InSe (indium monoselenide), sheet
functional: HSEsol
calculated energy band gap: 2.50 eV

Al2PAs (R3m)
functional: HSE
calculated energy band gap: 2.03 eV

PbHg2ZnTe4 (Pmm2), (001) biaxial strain, ε = -0.5%
functional: GGA-PBE
remark: doubtful: the gap is so narrow that the bands may be crossed or inverted
calculated energy band gap: 0.09 eV

SiGeO4 (I-4m2)
functional: HSE
calculated energy band gap: 5.02 eV

Bi2InSb3Te9, sheet
functional: HSE06@PBE
calculated energy band gap: 0.80 eV

GaAl4P5 (Imm2), in the GaAl4As5 lattice
functional: PBE0@PBE
calculated energy band gap: 3.04 eV

In2AlP2As (P3m1), 1.5 GPa
functional: r²SCAN
calculated energy band gap: 1.23 eV

ZrTaCu2 (Pmma)
functional: PBE+SOC
calculated energy band gap: 0.00 eV

MgGa2S2Se2 (C2), +2.25% biaxial strain in the (001) plane
functional: HSE06@PBE
calculated energy band gap: 3.13 eV

Co3Ni2Si10 (Immm), +1.5% biaxial strain in the (001) plane
functional: LAK
calculated energy band gap: 0.00 eV

GeSi7 (Pm)
functional: HSEsol
calculated energy band gap: 0.81 eV

Cd2AsBr, sheet
functional: HSE
calculated energy band gap: 0.61 eV

ScAlN2 (P4/mmm)
functional: HSE
calculated energy band gap: 1.82 eV

PbSn4Te5 (I4/mmm), (100) biaxial strain, ε = +3%
functional: HSEsol
calculated energy band gap: 0.18 eV

InAlN2 (Pmn21)
functional: HSE06@PBE
calculated energy band gap: 2.17 eV
experiment: Al0.5In0.5N (alloy, wurtzite, P63mc): optical gap = 2.56 eV (film, sputtered on sapphire, degenerate n-type 10^20-10^21 cm-3, Burstein-Moss shifted)

BiSbSe2Te (R3m), (0001) biaxial strain, ε = +1.2%
functional: PBE+D3(BJ)
calculated energy band gap: 0.32 eV
experiment: unstrained BiSbSe2Te (alloy, R-3m): band gap = 0.26 eV (5 K, onset of infrared transmittance)

CsCl-type cesium auride (Pm-3m)
functional: r²SCAN
calculated energy band gap: 1.31 eV
experiment: optical gap = 2.6 eV (CsCl type, 298 K)

Sr2ZnWS6 (Fm-3m)
functional: GGA-PBE
calculated energy band gap: 0.00 eV

M'-YTaO4 (P2/c), at 10 GPa
functional: HSE06@PBE
calculated energy band gap: 5.92 eV
experiment: YTaO4 (P2/c): optical gap = 5.1 eV (at an unstated temperature, from absorption and luminescence, on a powder)

In2Ga3As5 (R3m)
functional: optB88-vdW
calculated energy band gap: 0.00 eV
experiment: Ga0.6In0.4As (alloy, F-43m): band gap = 0.9 eV (polycrystal, direct, n-type, extrapolated to 0 K, optical absorption)

Ir2CoNi5Si8 (Pm), +2% [010] uniaxial strain
functional: GGA-PBE
calculated energy band gap: 0.00 eV

CdS (P63mc), on the lattice of CdSe
functional: LDA
calculated energy band gap: 0.64 eV
experiment: unstrained CdS (hexagonal, P63mc): band gap = 2.53 eV

WMo3Te8 (Imm2)
functional: rev-vdW-DF2
calculated energy band gap: 0.73 eV

Al6P5As (P3m1), (0001) biaxial strain, ε = +1%
functional: HSE06@PBE
calculated energy band gap: 2.06 eV